HfO₆Sr₂Ti (Pmm2) / GGA-PBE (remark: without LO-TO splitting) / highest-frequency Γ mode without LO–TO splitting: 750 cm-1
AlC₂LiZr₄ (P6̄m2) / PET-OMat-S (machine-learned potential) (remark: without LO-TO splitting) / highest-frequency Γ mode without LO–TO splitting: 557 cm-1
CsCl-type MnV / SevenNet-l3i5 (machine-learned potential) (remark: without LO-TO splitting) / highest-frequency Γ mode without LO–TO splitting: 233 cm-1
LaLuO₂S (P3m1), ε_biax = -0.75% in the (0001) plane / SevenNet-l3i5 (machine-learned potential) (remark: without LO-TO splitting) / highest-frequency Γ mode without LO–TO splitting: 674 cm-1
La₂LuO₆Y (P3m1) / GGA-PBE (remark: without LO-TO splitting) / highest-frequency Γ mode without LO–TO splitting: 526 cm-1
HgSSeZn (R3m), -2.4% uniaxial strain parallel to [0001] / LDA (remark: without LO-TO splitting) / highest-frequency Γ mode without LO–TO splitting: 310 cm-1
AuInO₂ (R3̄m), at the lattice parameters of AgInO₂ / MACE-MPA-0 (machine-learned potential) (remark: without LO-TO splitting) / highest-frequency Γ mode without LO–TO splitting: 505 cm-1
N₂S₂Sc₂Zr (P6̄m2) / GGA-PBE (remark: without LO-TO splitting) / highest-frequency Γ mode without LO–TO splitting: 668 cm-1
BaCl₂ (Pnma), ε_biax = -2.25% in the (100) plane / GGA-PBEsol (remark: without LO-TO splitting) / highest-frequency Γ mode without LO–TO splitting: 216 cm-1
AlCuTe₂ (P3m1), under an applied pressure of 2 GPa / GGA-PBEsol (remark: without LO-TO splitting) / highest-frequency Γ mode without LO–TO splitting: 365 cm-1
chalcopyrite As₂GeZn, +0.5% uniaxial strain parallel to [001] / LDA (remark: without LO-TO splitting) / highest-frequency Γ mode without LO–TO splitting: 278 cm-1 [measured: unstrained As2GeZn (I-42d): highest zone-centre phonon = 276 cm⁻¹ (room-temperature micro-Raman)]
Ce2BaSnO6 (R3) / GGA-PBEsol (remark: without LO-TO splitting) / highest-frequency Γ mode without LO–TO splitting: 665 cm-1
Sb₂Sc₂SeTe₅ (Cm) / PET-OMAD-S (machine-learned potential) (remark: without LO-TO splitting) / highest-frequency Γ mode without LO–TO splitting: 236 cm-1
Co₄TaW (F4̄3m) / EAM (force field) (remark: without LO-TO splitting) / highest-frequency Γ mode without LO–TO splitting: 429 cm-1
AuCu₇O₄ (P2/m) / MACE-MPA-0+D3(BJ) (machine-learned potential) (remark: without LO-TO splitting) / highest-frequency Γ mode without LO–TO splitting: 626 cm-1
Bi₂CaMg₂ (P3̄m1), ε_biax = +0.5% in the (0001) plane / PBE+D3(BJ) (remark: without LO-TO splitting) / highest-frequency Γ mode without LO–TO splitting: 240 cm-1